Compound, Symmetry, measured, Functional, V/N [Å³ per atom]
Al₄O₉Rh₂, "P6₃/mmc, #194", -, HSE06 hybrid DFT, 10
BaGeSi, "I4₁md, #109", -, r2SCAN meta-GGA, 27
C₄TiV₄, "C2/m, #12", -, GGA-PBEsol, 10
GePaRu, "P2₁/m, #11", -, r2SCAN meta-GGA, 19
Mo₈O₂₆Zr, "P1̄, #2", -, r2SCAN meta-GGA, 15
C₆Hf₅V, "C2/m, #12", -, r2SCAN meta-GGA, 12
Cs₂F₂O₂Si, "Pnma, #62", -, r2SCAN meta-GGA, 21
AlInNa₂Sn₄, "P2₁, #4", -, r²SCANh, 28
GeSSe, "P2₁/c, #14", -, r2SCAN meta-GGA, 29
NaSbTe₂, "Fd3̄m, #227", -, r²SCAN+rVV10, 31
silica (SiO₂), "P6/mcc, #192", SiO2 (P3221): volume 12.57 Å³/atom (diffraction), r2SCAN meta-GGA, 14
BaMgSiSr₄Te₄, "P4/nmm, #129", -, r2SCAN meta-GGA, 36